compound	symmetry	functional	remark	formation energy [eV atom⁻¹]	experiment
Hf2O8SiSn	I-4m2	LDA	-	-3.16	-
AlInPSb	P3m1	LAK	-	-0.38	-
Bi2ClI2N	P-4m2	PBEsol+D3(BJ)	doubtful: it includes the strain energy of another functional's geometry	0.12	-
NbO8V3	Cmmm	PBE	-	-2.44	-
InS	Fm-3m	PET-OMAD-S (machine-learned potential)	doubtful: it includes the strain energy of another functional's geometry	-0.46	InS (Pnnm): formation enthalpy -138.1 kJ/mol (298.15 K)
CoGa4Gd	Cmcm	PBE+U	-	-0.48	-
boron phosphide (BP)	Fm-3m	SevenNet-l3i5 (machine-learned potential)	-	0.77	BP (F-43m): formation enthalpy -115 kJ/mol, or -0.598 eV per atom (give or take 0.024, from β-rhombohedral boron and white phosphorus, at 298 K, by fluorine combustion calorimetry)
Nb4CP3	Pmmm	PBEsol	-	-0.60	-